Calculated properties

Crystal  Space group  System  Theory  Remark  Result  experiment
trigonal Te  P3221  -3% uniaxial strain along [1-100]  DFT-LDA  without LO-TO splitting  highest-frequency Γ mode without LO–TO splitting 124 cm-1  unstrained Te (crystalline tellurium, P3121): highest zone-centre phonon 142 cm⁻¹ (Raman scattering)
nickel diarsenide  Fm-3m  -  GGA-PBEsol  -  bulk modulus K 129 GPa  -
stannic oxide  P3221  -  HSEsol  -  calculated direct band gap 3.336 eV  SnO2 (P42/mnm): band gap 3.6 eV (n-type)
Hf2Ta  P-3m1  -  GGA-PBEsol  -  mean atomic volume 21 Å^3/atom  -
Hg3Zn3TeS2Se3  P31m  -  Stillinger-Weber (force field)  -  bulk modulus K 66 GPa  -
GeSb2S4  R3m  at p = 6 GPa  r²SCAN+rVV10  -  wavenumber of the lowest-lying optical phonon at the Brillouin zone centre (negative if imaginary) 59.16 cm-1  -
SnGeO4  P321  at 0.5 GPa  r²SCAN  -  mean atomic volume 20 Å^3/atom  -
In3Al2Sb5  R3m  at 1.5 GPa  GGA-PBE  -  mean atomic volume 33 Å^3/atom  -
Sc3C2Br  P-3m1  on the lattice of Sc3C2Cl  WC  doubtful  harmonic average of the effective mass of holes over crystal directions 0.591 mₑ  -
ordered Al1.5Ga0.5NAs  Fmm2  [001]–[010] shear strain: +3%  GGA-PBE  -  mean nearest-neighbour distance 2.104 angstrom; minimum first-shell distance around Ga 2.157 angstrom; distance from gallium to the furthest atom in its first coordination sphere 2.395 angstrom  -
3C-carborundum  F-43m  -  GFN1-xTB (tight binding)  -  energy relative to the P63mc phase -14.23 meV per atom  -
Eu2PtAu  Fm-3m  -  GGA-PBEsol  -  mean atomic volume 23 Å^3/atom  -